First-principles data

Ga2Se3S2 in Cm by HSE06+D3(BJ) → theoretical band-gap energy 1.6 eV
Cu5Pd3 in Cmmm, uniaxially strained by +2.4% along [001] by SevenNet-0 (machine-learned potential) (remark: doubtful: it relaxed to a cell whose proportions differ from the given one's by over 8%; without LO-TO splitting) → highest optical phonon frequency at Γ 219 cm⁻¹
HgCaBaF6 in Imm2 by DFT-PBEsol → formation energy per atom -3.1 eV/atom
ordered HgS0.25Se0.75 in P-4m2 by DFT-PBEsol → Voigt–Reuss–Hill shear modulus 14.43 GPa, modulus of elasticity (Hill average) 39.73 GPa, C11 78.94 GPa, C12 33.55 GPa, C13 48.36 GPa, C33 63.40 GPa
SrIr3B2 in P6/mmm by DFT (LDA) → theoretical band-gap energy 0.0 eV
ordered TaAs0.5P0.5 in Imm2 by DFT-r2SCAN → a-axis lattice constant 3.364 Å, cell length b 3.398 Å, c-axis lattice parameter 11.57 Å, volumetric mass density 11.75 g cm⁻³, avg. NN distance rNN 2.550 Å
epsilon-indium sulphide, ε_biax = -3% in the (11-20) plane by DFT-HSE06 → strain component in the direction normal to (11-20) 3.097 %
Al2NaS3I in Cm by DFT-PBEsol (remark: without LO-TO splitting) → highest optical phonon frequency at Γ 478 cm⁻¹
Li2GeSiS4 in Fmm2 by DFT-PBEsol (remark: without LO-TO splitting) → highest optical phonon frequency at Γ 518 cm⁻¹
Tl2MgO2 in R-3m by r²SCAN+D3(BJ) → formation energy per atom -1.5 eV/atom
Ti2Se in P63/mmc, constrained to the Ti2S lattice by DFT-HSE06 (remark: without LO-TO splitting) → highest optical phonon frequency at Γ 398 cm⁻¹
MoZr3N4 in Pmm2 by DFT-r2SCAN → electron-phonon coupling strength λ 0.641, conduction-electron mean free path at 300 K 2.965 nm
NiHf6Ge2 in P-62m by MS-PBEl → V/N 19 Å³ per atom
Cu2Si in Cmcm by DFT-PBEsol → V/N 12 Å³ per atom
MgGeSnS3 in P3m1 by DFT-r2SCAN → theoretical band-gap energy 0.4 eV
CuLa3Ge3 in Imm2 by DFT-r2SCAN → V/N 25 Å³ per atom
α-trisilicon tetranitride in P31c, ε_biax = +4.5% in the (11-20) plane by PET-OMat-S (machine-learned potential) → V/N 11 Å³ per atom [experimental value: unstrained Si3N4 (P31c): volume 10.49 Å³/atom (diffraction)]
YLu3Zr2P6 in Amm2, +1.5% biaxial strain in the (010) plane by DFT-r2SCAN → longest Lu–X distance (X = first-shell neighbor) 2.822 Å, strain component in the direction normal to (010) -0.356 %
beta-cristobalite-type GeO2 in I-42d, +2% biaxial strain in the (001) plane by PBEsol+D3 → V/N 15 Å³ per atom [experimental value: unstrained GeO2 (P42/mnm): volume 9.20 Å³/atom (diffraction)]
ZnInPt2 in Pmmm by MS0 (remark: doubtful) → average electron speed at the Fermi level 9.676 10⁵ m/s
SrBaGe in F-43m by PET-OMAD-S (machine-learned potential) → bulk modulus B0 25 GPa
gallium(III) nitride in R3m, 2.5 GPa by DFT-r2SCAN → V/N 11 Å³ per atom [experimental value: GaN (P63mc) at ambient pressure: volume 11.52 Å³/atom (diffraction)]
PtSnTiSe6 in P3m1 by PBEsol+DMFT → largest paramagnetic-state d-shell local moment at long times 0.064 Bohr magnetons, largest unscreened (instantaneous) d-shell local moment 1.450 Bohr magnetons
AuNi5 in P4/mmm by optB88-vdW → V/N 12 Å³ per atom